Relaxed structures from a DFT study of interstitial Ta in MoTe2 (P63/mmc)

They can include metastable forms and reference structures, such as a clean host or a free molecule. Learned potentials proposed many of the starting structures, and made any amorphous part.

A periodic cell (Mo18TaTe36, charge +1), relaxed in DD-RSH-CAM:
55
Lattice="10.6266 0 0 5.3133 9.2029 0 0 0 14.1809" pbc="T T T"
Te 10.596 4.176 1.543
Te 8.782 1.18 1.613
Te 7.226 4.065 1.61
Te 5.306 1.068 1.736
Te 5.508 7.037 1.655
Te 8.966 7.116 1.653
Te 3.562 4.187 1.85
Te 12.393 7.265 1.778
Te 1.678 1.032 1.874
Mo 3.565 2.055 3.529
Mo 7.022 2.172 3.53
Mo 10.444 2.436 3.531
Mo 5.725 5.013 3.53
Mo 8.925 5.09 3.528
Mo 12.053 5.117 3.529
Mo 14.227 6.462 3.53
Mo 7.315 7.972 3.529
Mo 10.541 8.244 3.527
Ta 15.447 9.043 3.529
Te 1.679 1.031 5.187
Te 3.562 4.187 5.212
Te 5.307 1.066 5.32
Te 12.394 7.268 5.277
Te 8.782 1.179 5.445
Te 7.227 4.065 5.449
Te 5.508 7.037 5.404
Te 8.967 7.115 5.403
Te 10.596 4.176 5.516
Te 3.541 2.048 8.837
Te 10.634 2.046 8.848
Te 5.317 5.106 8.85
Te 12.409 5.122 8.85
Te 7.099 8.184 8.847
Te 10.638 8.188 8.848
Te 14.186 8.182 8.849
Te 7.083 2.043 8.853
Te 8.863 5.116 8.855
Mo 1.784 1.03 10.62
Mo 5.311 1.033 10.621
Mo 8.869 1.029 10.621
Mo 3.551 4.091 10.62
Mo 7.093 4.093 10.62
Mo 10.643 4.096 10.62
Mo 5.333 7.16 10.62
Mo 8.873 7.169 10.62
Mo 12.416 7.171 10.622
Te 3.54 2.049 12.403
Te 7.082 2.044 12.388
Te 10.636 2.045 12.391
Te 5.318 5.107 12.389
Te 8.863 5.114 12.385
Te 12.409 5.12 12.391
Te 7.099 8.185 12.393
Te 10.637 8.187 12.395
Te 14.186 8.181 12.393
